compound, symmetry, case, method, remark, result, expt.
S, Cmcm, -, PBE0, -, calculated minimum vertical band gap 2.371 eV, -
Al6AsSb5, P3m1, lattice parameters set to Ga6AsSb5 values, HISS, -, calculated minimum vertical band gap 1.451 eV, -
NbTaY2Si2, P-4m2, -, PET-OMat-S (machine-learned potential), -, elastic constant C11 121.7 GPa; elastic constant C12 129.0 GPa; elastic constant C13 62.59 GPa; elastic constant C33 162.2 GPa; elastic constant C44 58.34 GPa, -
Zr4CN, Cmmm, -, DFT-PBEsol, -, min. optical phonon freq. at Γ (imag. as negative) 60.14 cm⁻¹, -
Pd8Mo3Nb, C2/m, -, DFT-PBEsol, -, compression modulus 244 GPa, -
BaSiN2, I-42d, under biaxial strain of +0.8% in the (110) plane, DFT-r2SCAN, -, min. optical phonon freq. at Γ (imag. as negative) 71.32 cm⁻¹; mean high-frequency relative permittivity 5.600; directionally averaged long-wavelength refractive index 2.366, -
SrBe2As2, I4/mmm, -, PET-MAD-S 1.6 (machine-learned potential), -, compression modulus 64 GPa, -
ScZrRuCu, F-43m, -, revTPSS, doubtful, average Fermi velocity 4.122 10⁵ m/s, -
Zn3Sr2, P-3m1, -, DFT-PBEsol, without LO-TO splitting, ω_max(Γ) 202 cm⁻¹, -
Au3Zr2Mg, P4/mmm, -, r2SCAN-L, -, heat of formation -0.49 eV per atom, -
AlCuNiZr, F-43m, -, PET-OMat-S (machine-learned potential), without LO-TO splitting, ω_max(Γ) 268 cm⁻¹, -
Si, C2/m, -, SCC-DFTB (tight binding), -, V/N 21.2 Å³ per atom, "Si (Fd-3m): volume = 20.02 Å³/atom (300 K, diffraction)"
AgY2C, R-3m, -, MACE-MPA-0 (machine-learned potential), -, elastic constant C44 26.06 GPa; isotropic Poisson ratio (VRH) 0.302; longitudinal wave speed cL in a polycrystal 4.261 km s⁻¹; polycrystalline transverse sound velocity 2.269 km s⁻¹; ΘD (elastic) 271.3 K, -
AlCdInSc, Pmmm, -, PET-MAD-S 1.6 (machine-learned potential), -, heat of formation -0.35 eV per atom, -
AlGaBN3, Imm2, -, AFQMC, -, atomization energy per atom 5.415 eV per atom, -
Ni4CaO8, R-3m, -0.5% axial strain in the [0001] direction, rev-vdW-DF2+U, -, maximum atom-resolved spin moment 1.730 Bohr magnetons, -
Mg2Li2RbCsO4, Cm, -, MACE-MPA-0+D3(BJ) (machine-learned potential), -, compression modulus 49 GPa, -
NiMoAl2, Cmmm, -, DFT-r2SCAN, -, unit cell dimension a 3.918 Å; b lattice parameter 3.915 Å; c-axis lattice parameter 6.993 Å; density 6.458 g cm⁻³; mean nearest-neighbour distance 2.540 Å; avg. distance from Al to its 14 NNs 2.788 Å, -
Cd2BaRb2O4, C2/m, -, DFT-HSE06, -, calculated band gap 2.68 eV, -
Ga3NPAs, P3m1, at 10 GPa, DFT-PBEsol, -, change in cell volume -8.676 %, -
Co3Ge, I4/mmm, -, r2SCAN+rVV10, -, V/N 11.1 Å³ per atom, -
BiF3, Cmcm, -, HSE06+BSE, -, binding energy of the first direct exciton 0.766 eV; n(589 nm) with excitonic effects 2.047, BiF3 (phase not stated): refractive index = 1.74 (at 589 nm)
BiYK2Se2S2, P2/m, -, DFT-HSE06, -, V/N 28.3 Å³ per atom, -
Bi2ZnCaBa, Cmc2_1, under biaxial strain of +1.5% in the (001) plane, vdW-DF3-opt2, -, strain-induced change in total energy 3.171 meV/atom; mean in-plane stress (negative in compression) 1.261 GPa, -
ScGe, Cmcm, under biaxial strain of -0.8% in the (001) plane, DFT-HSE06, without LO-TO splitting, ω_max(Γ) 274 cm⁻¹, -
Ta2LuGe2, I4/mmm, -, DFT-HSE06, -, calculated band gap 0.00 eV, -
Y2CdO4, Cmcm, -, r2SCAN+D3(BJ), -, min. optical phonon freq. at Γ (imag. as negative) -46.28 cm⁻¹; mean high-frequency relative permittivity 4.313; directionally averaged long-wavelength refractive index 2.077, -
GaAuTi, F-43m, -, DFT-PBEsol, -, V/N 18.1 Å³ per atom, -
Zn4HgSe4Te, Imm2, -, DFT-r2SCAN, -, calculated minimum vertical band gap 0.911 eV, -
PtPd3Mg4Ca2, Amm2, -, r2SCAN+SOC, doubtful: it includes the strain energy of another functional's geometry, heat of formation -0.63 eV per atom, -
RhIr3Cr4, I4/mmm, -, PET-OMat-S (machine-learned potential), -, ΘD (elastic) 459.8 K, -
Sc2RbCl7, Cmmm, -, r2SCAN+D3(BJ), without LO-TO splitting, ω_max(Γ) 309 cm⁻¹, -